Computed values

* beta-gallia (C2/m): r2SCAN, under hydrostatic pressure bulk modulus from hydrostatic compression 181 GPa
* OsSb (P6_3/mmc): r2SCAN shear modulus G 71 GPa, Young's modulus 190 GPa
* Rh26Pd39C (R-3), spin-unpolarized: r2SCAN ΔEf 0.04 eV/atom
* ZnIn2Se4 (I-4), (101) surface: r2SCAN (remark: may be polar) γ_surf 0.45 J/m^2
* Tb3Dy2S6 (C2/m): RPBE energy of nitrogen adsorption with the revised Perdew–Burke–Ernzerhof (RPBE) functional 0.60 eV
* MgCd3(CO3)4 (R-3): r2SCAN mass per unit volume 4.59 g/cc, formation energy with respect to competing phases 2 meV/atom, E_coh 5.16 eV/atom
* Sc3AlC3 (Pmma): r2SCAN+rVV10 ΔEf -0.57 eV/atom
* Pt4Cu3Al (I4/mmm): r2SCAN average volume per atom 13.6 Å³ per atom
* Zr2TaC3 (I4/mmm), dilute Br solute: r2SCAN C-site substitutional solution enthalpy of Br 1.88 eV, solution energy of Br on the C site at saturation 3.95 eV, volume change per Br atom substituting for C 16.1 Å3
* brannerite-type magnesium metavanadate: HSE06 calculated energy band gap 4.16 eV
* Ag2MgSnS4 (Pc): G0W0 with spin-orbit coupling calculated energy band gap 2.27 eV
* AgCuCdSiS4 (I-4): r2SCAN+rVV10 magnetic moment 0.00 μB per atom
* antiperovskite La3SnC(100) surface: r2SCAN+rVV10 γ_surf 0.91 J/m^2
* Mn2Ni2GeSi (Pmn21): r2SCAN ΔEf -0.42 eV/atom
* tetragonal pentatungsten trisilicide(100) surface: r2SCAN+rVV10 work function 4.39 eV
* Cd2Pb2As3P (C2): r2SCAN+rVV10 ΔEf -0.01 eV/atom
* (SF6)(SeF6)7 (R-3), (10-11) surface: r2SCAN+rVV10 γ_surf 0.10 J/m^2
* YSbSe3 (P21/m): r2SCAN+rVV10 ΔEf -1.21 eV/atom
* Sc3ZrN4 (Pm-3m): r2SCAN average volume per atom 11.5 Å³ per atom
* Y2HfN3 (Immm): r2SCAN average volume per atom 13.4 Å³ per atom
* Nd3MgIn2 (P-3m1): r2SCAN average volume per atom 29.1 Å³ per atom
* 4H-carborundum (P6_3mc): r2SCAN high-frequency dielectric constant ε∞ (r2SCAN) 6.62 [experimental value: electronic permittivity 6.78 (4-layer polytype, along c, fit to measured refractive indices)]
* defect chalcopyrite cadmium indium telluride: r2SCAN magnetic moment 0.00 μB per atom
* BeGeN2 (Pna2_1): HSE06 calculated smallest direct gap 4.97 eV [experimental value: BeGeN2 (Pmc21): band gap 4.9 eV (powder, diffuse reflectance)]